Task: estimate the DFT-HSE06 result for CaF₆Pd (R-3).
Answer: calculated Eg^dir 4.51 eV and calculated energy gap including spin-orbit interaction 4.48 eV

Q: What does DFT-HSE06 give for Ba₃Fe₃O₈ (Amm2)?
A: The calculated Eg^dir is 0.40 eV.

Task: estimate the DFT-HSE06 result for C12H15N3O (P-1).
Answer: calculated Eg^dir 4.43 eV and calculated energy gap including spin-orbit interaction 4.41 eV

Task: estimate the DFT-HSE06 result for ordered Hg₀.₅Cd₀.₅Cl₂ (C2/m).
Answer: calculated Eg^dir 3.80 eV, calculated energy gap including spin-orbit interaction 3.60 eV and calculated smallest same-k valence-to-conduction gap with SOC 3.76 eV

Q: What does DFT-HSE06 give for AgBiOS (P4/nmm)?
A: The calculated Eg^dir is 1.70 eV, the calculated energy gap including spin-orbit interaction is 1.12 eV and the calculated smallest same-k valence-to-conduction gap with SOC is 1.43 eV.
Experimentally, it has a band gap of 1.5 eV (tetragonal ZrSiCuAs type, powder, diffuse reflectance UV-Vis).

Q: What does DFT-HSE06 give for EuFKO₄S (P-1)?
A: The calculated Eg^dir is 3.15 eV.

Q: What does DFT-HSE06 give for NpS₄Sn₂ (Cmmm)?
A: The calculated Eg^dir is 0.70 eV.

Q: What does DFT-HSE06 give for CrK₃Se₆Y₂ (C2/m)?
A: The calculated Eg^dir is 2.21 eV.

Q: What does DFT-r2SCAN give for Cd₂LuO₆Sb (R3)?
A: The calculated Eg^dir is 2.38 eV and the calculated energy gap including spin-orbit interaction is 2.34 eV.

Q: What does DFT-HSE06 give for C₁₅H₁₃N₃ (P-1)?
A: The calculated Eg^dir is 3.87 eV and the calculated energy gap including spin-orbit interaction is 3.86 eV.

Q: What does DFT-HSE06 give for ZrTiBr6 (P-1)?
A: The calculated Eg^dir is 1.58 eV.

Task: estimate the DFT-HSE06 result for Ca2CdSbP (Cmc21).
Answer: calculated Eg^dir 1.28 eV, calculated energy gap including spin-orbit interaction 0.91 eV and calculated smallest same-k valence-to-conduction gap with SOC 1.19 eV

Task: estimate the DFT-HSE06 result for Br₅CsLiPu (C2/c).
Answer: calculated Eg^dir 3.34 eV

Task: estimate the DFT-HSE06 result for ordered Na₀.₅Li₁.₅CeSe₃ (C2/m).
Answer: calculated Eg^dir 1.44 eV, calculated energy gap including spin-orbit interaction 1.33 eV and calculated smallest same-k valence-to-conduction gap with SOC 1.33 eV

Task: estimate the DFT-HSE06 result for S₂Sr₃Te (P-3m1).
Answer: calculated Eg^dir 2.98 eV, calculated energy gap including spin-orbit interaction 2.06 eV and calculated smallest same-k valence-to-conduction gap with SOC 2.91 eV

Task: estimate the DFT-HSE06 result for Br₄Fr₂Se (I4/mmm).
Answer: calculated Eg^dir 2.97 eV, calculated energy gap including spin-orbit interaction 2.91 eV and calculated smallest same-k valence-to-conduction gap with SOC 2.95 eV

Q: What does DFT-HSE06 give for CdBeTe2 (Pmn21)?
A: The calculated Eg^dir is 2.30 eV, the calculated energy gap including spin-orbit interaction is 2.09 eV and the calculated smallest same-k valence-to-conduction gap with SOC is 2.09 eV.

Task: estimate the DFT-HSE06 result for barium cobalt orthosilicate (P6₃).
Answer: calculated Eg^dir 4.46 eV

Q: What does DFT-HSE06 give for CaEuH₂I₂ (P4mm)?
A: The calculated Eg^dir is 2.71 eV and the calculated energy gap including spin-orbit interaction is 2.40 eV.

Q: What does DFT-r2SCAN give for NaNb₃O₁₆Te₄ (P2₁/m)?
A: The calculated Eg^dir is 2.46 eV and the calculated energy gap including spin-orbit interaction is 2.43 eV.

Task: estimate the DFT-HSE06 result for Cs2Ti(IO3)6 (R-3).
Answer: calculated Eg^dir 4.19 eV, calculated energy gap including spin-orbit interaction 4.03 eV and calculated smallest same-k valence-to-conduction gap with SOC 4.15 eV

Q: What does r²SCAN+rVV10 give for ordered Cs₀.₇₅Rb₀.₂₅Br (Cmmm)?
A: The calculated Eg^dir is 4.82 eV.

Q: What does DFT-HSE06 give for PtSi3P2 (P1)?
A: The calculated Eg^dir is 1.70 eV, the calculated energy gap including spin-orbit interaction is 1.00 eV and the calculated smallest same-k valence-to-conduction gap with SOC is 1.64 eV.

Task: estimate the DFT-HSE06 result for EuVO4 (I41/a).
Answer: calculated Eg^dir 2.98 eV